Computed values

Calculations on orthorhombic NbP (Cmcm, no. 63) with PBEsol yield an electronic density of states near the Fermi level (within about 0.2 eV) of 0.548 states/eV per atom, a mean Fermi speed of 4.210 10⁵ m/s, a free-carrier plasma energy averaged over all directions of 4.556 eV and a direction-averaged ρλ of 11.97 10⁻¹⁶ Ω m². With HSE06@PBE, we obtain for trigonal GaAlN$_{2}$ (P3m1, no. 156) a calculated lowest direct band-gap energy E$_{dir}$ of 4.105 eV. Calculations on omega-Ti (at 12 GPa) with MEAM (force field) yield a frequency of the lowest Γ-point optical mode (negative values denote imaginary frequencies) of 53.70 cm^-1. Calculations on 2H-SnS2 (P-3m1) (at 0.5 GPa) with PBE+D3(BJ) yield a length of lattice vector a of 3.661 Å, a length of lattice vector c of 5.706 Å, a crystal density of 4.584 g/cc, an average nearest-neighbour interatomic distance of 2.579 Å, a smallest first-neighbour distance of tin of 2.579 Å and a longest Sn–neighbour distance in the first coordination sphere of 2.579 Å. Measurements on SnS2 (hexagonal, P-3m1) at ambient pressure find a density of 4.51 g/cm³. Measurements on SnS2 (trigonal, P-3m1) at ambient pressure find a = 3.64, c = 5.87 Å. Calculations on cubic Au (Fm$\bar{3}$m, no. 225) (+1% biaxial strain in the (001) plane) with PET-OMat-S (machine-learned potential) yield a strain energy per atom of -0.152 meV atom⁻¹ and an average in-plane stress (tensile positive) of -0.070 GPa. Calculations on beta-Mg$_{2}$Si (-3% uniaxial strain along [001]) with PBEsol yield a crystal density of 2.057 g/cc, an average nearest-neighbour interatomic distance of 2.720 Å, a smallest first-neighbour distance of magnesium of 2.720 Å, a longest Mg–neighbour distance in the first coordination sphere of 2.720 Å and an average strain perpendicular to the loading direction of 0.563 %. Experimentally, unstrained Mg2Si (Fm-3m) has a density of 1.94 g/cm³ (300 K). Calculations on TiMoC (I41md) with PET-OMat-S (machine-learned potential) yield a ΔE$_{f}$ of -0.42 eV atom⁻¹. With r2SCAN, we obtain for LaRuSi (P4/nmm) a calculated VBM–CBM gap of 0.00 eV. With PBEsol, we obtain for CdPbS2 (P-4m2) a hole effective mass (harmonic mean over directions) of 0.778 m_0. With PBE, we obtain for bromellite (BeO) (-1.5% biaxial strain in the (0001) plane) a strain energy per atom of 5.761 meV atom⁻¹ and an average in-plane stress (tensile positive) of -8.278 GPa. With LDA, we obtain for wurtzite ZnS (P6$_{3}$mc, no. 186) (+0.75% biaxial strain in the (0001) plane) a strain energy per atom of 1.117 meV atom⁻¹ and an average in-plane stress (tensile positive) of 1.256 GPa. Calculations on NiAs-type NiSb with LAK yield an average volume per atom of 18.1 Å^3/atom. Experimentally, it has a volume of 17.28 Å³/atom (diffraction). Calculations on tetragonal Sc$_{2}$Fe (I4/mcm, no. 140) with PBEsol (remark: without LO-TO splitting) yield a highest-frequency Γ mode without LO–TO splitting of 270 cm^-1. With LDA, we obtain for tetragonal VZr$_{2}$N$_{3}$ (I4/mmm, no. 139) (remark: not the ground state) an electronic density of states near the Fermi level (within about 0.2 eV) of 0.569 states/eV per atom and a maximum site-projected spin moment of 0.000 Bohr magnetons. Calculations on tetragonal Y$_{2}$ScInN$_{4}$ (P4mm, no. 99) with PBEsol (remark: without LO-TO splitting) yield a highest-frequency Γ mode without LO–TO splitting of 605 cm^-1. With r2SCAN, we obtain for rhombohedral HfZrC$_{2}$ (R$\bar{3}$m, no. 166) an electronic density of states near the Fermi level (within about 0.2 eV) of 0.127 states/eV per atom, a free-carrier plasma energy averaged over all directions of 3.448 eV, a ħω_p,ab of 3.427 eV, an intraband plasma frequency ω$_{p}$ (E ∥ c) of 3.488 eV, a direction-averaged ρλ of 29.60 10⁻¹⁶ Ω m² and an in-plane ρλ product of 29.93 10⁻¹⁶ Ω m². With PBEsol, we obtain for tetragonal AlBN$_{2}$ (P$\bar{4}$m2, no. 115) a length of lattice vector a of 2.793 Å, a length of lattice vector c of 8.226 Å, a crystal density of 3.405 g/cc and an average nearest-neighbour interatomic distance of 1.711 Å. With PBE, we obtain for L10 AuCu an average volume per atom of 15.1 Å^3/atom. As measured, it has a volume of 14.39 Å³/atom (diffraction). Calculations on hexagonal BN (P$\bar{6}$m2, no. 187) (started as P-6m2) with GW (G0W0 from PBEsol) yield a calculated VBM–CBM gap of 5.95 eV. When it is measured, the optical gap is 6.04 eV (deep-UV cryogenic micro-photoluminescence of the exciton). Calculations on SiC (P-6m2) with GFN1-xTB (tight binding) yield an average volume per atom of 9.8 Å^3/atom. In the lab, SiC (R3m) shows a volume of 10.36 Å³/atom (diffraction). Calculations on hexagonal HfWAlC (P$\bar{6}$m2, no. 187) with PET-OMAD-S (machine-learned potential) (remark: without LO-TO splitting) yield a highest-frequency Γ mode without LO–TO splitting of 656 cm^-1. Calculations on zinc-blende AlAs (F$\bar{4}$3m, no. 216) (+2.25% uniaxial strain along [111], other dimensions held) with PET-MAD-S 1.6 (machine-learned potential) yield a strain energy per atom of 4.909 meV atom⁻¹ and an axial stress under uniaxial loading (tensile positive) of 2.996 GPa. With GW (G0W0 from PBE), we obtain for cubic GaP (at 1 GPa) a calculated VBM–CBM gap of 2.17 eV. Experimentally, GaP (F-43m) at ambient pressure has a band gap of 2.24 eV (300 K). Calculations on rock-salt SrTe (Fm$\bar{3}$m, no. 225) with LDA yield an average volume per atom of 34.7 Å^3/atom. Calculations on rock-salt BaTe (-2% biaxial strain in the (110) plane) with LDA yield an average volume per atom of 39.6 Å^3/atom. As measured, unstrained BaTe (Fm-3m) has a volume of 42.62 Å³/atom (diffraction). Calculations on MgHgS2 (P-4m2) with PBEsol yield a conduction-band effective mass of 0.15 m_0. With PET-OMat-S (machine-learned potential), we obtain for hexagonal VZrC$_{2}$ (P$\bar{6}$m2, no. 187) a ΔE$_{f}$ of -0.34 eV atom⁻¹. Calculations on cubic TaWMoRu (F$\bar{4}$3m, no. 216) with MACE-MPA-0 (machine-learned potential) yield an average volume per atom of 15.9 Å^3/atom. With optB88-vdW, we obtain for B2 CuSc (Pm$\bar{3}$m, no. 221) an average volume per atom of 17.1 Å^3/atom. Measurements on it find a volume of 17.26 Å³/atom (diffraction). With PBEsol, we obtain for ScYAlN3 (P3m1) an isotropic shear modulus μ (Hill approximation) of 122.8 GPa, a Hill Young's modulus E$_{H}$ of 306.6 GPa, an elastic constant C$_{11}$ of 371.9 GPa, an elastic constant C$_{12}$ of 131.2 GPa and an elastic constant C$_{13}$ of 97.87 GPa. With PET-OMAD-S (machine-learned potential), we obtain for pyrite-type RuSe$_{2}$ (at 3 GPa) an isotropic aggregate V$_{P}$ of 5.969 km s⁻¹, a transverse sound velocity v$_{t}$ of the polycrystalline aggregate of 3.532 km s⁻¹ and a θ$_{D}$^el of 453.9 K. With SevenNet-l3i5 (machine-learned potential), we obtain for hexagonal ScCdGe (P6$_{3}$mc, no. 186) an average volume per atom of 20.5 Å^3/atom.